Calculated properties

Crystal & Symmetry & Method & Remark & Volume [Å^3/atom] & experimental value \\
\hline
orthorhombic Mn2Fe4GeGa & Amm2 & PBEsol & - & 11.3 & - \\
monoclinic Sr2Bi2O2S3 & C2/m & r²SCAN & - & 22.9 & - \\
orthorhombic ScPt2Si & Cmcm & PET-OMAD-S (machine-learned potential) & - & 15.6 & - \\
Sb3AsSe6 & P21/m & rVV10 & - & 28.9 & - \\
tetragonal CsKTeCl4I2 & I-4m2 & SevenNet-l3i5 (machine-learned potential) & - & 38.0 & - \\
Ba3Bi2S8 & P-3m1 & PBEsol+D3(BJ) & - & 27.1 & - \\
Sc2Pt2Se7 & Fd-3m & PBEsol & - & 21.6 & - \\
tetragonal Cd2Zn3Se5 & I-4m2 & r²SCAN & - & 25.0 & - \\
HfVGa & P4/nmm & PET-MAD-S 1.6 (machine-learned potential) & - & 16.7 & - \\
orthorhombic CaMg5Ga2 & Immm & r²SCAN & - & 22.9 & - \\
Ti4N3 & I4/mmm & PBEsol & - & 10.5 & - \\
rhombohedral CdHg2Zn2S5 & R3m & Stillinger-Weber (force field) & - & 22.8 & - \\
tetragonal U2Ir2Tl & P4/mbm & r²SCAN & doubtful & 21.4 & - \\
tetragonal CaHf2Ir2 & I4/mmm & r2SCAN+SOC & - & 21.9 & - \\
CsBr3 & R-3m & PET-MAD-S 1.6 (machine-learned potential) & - & 38.2 & - \\
Sc2Ni6Ge & C2/m & PBEsol & - & 13.0 & - \\
KPrO2 & R-3m & MACE-MPA-0 (machine-learned potential) & - & 18.7 & volume 17.83 Å³/atom (diffraction) \\
SnBiSe & P3m1 & rVV10 & - & 31.9 & - \\
trigonal Ni2InGa2 & P-3m1 & r²SCAN & - & 15.1 & - \\
Ag12SnGeS2O16 & I-4m2 & MACE-MPA-0 (machine-learned potential) & - & 15.0 & - \\
hexagonal Zr3Ir2RhGa3 & P-62m & PET-OMat-S (machine-learned potential) & - & 17.3 & - \\
orthorhombic NbCo2 & Cmcm & r²SCAN & doubtful & 13.1 & NbCo2 (Fd-3m): volume 12.95 Å³/atom (diffraction) \\
Zr3Pt2PdAlIn2 & Amm2 & r²SCAN & - & 18.9 & - \\
orthorhombic PdPt3Cu2Al2 & Fmm2 & PBEsol & - & 13.6 & - \\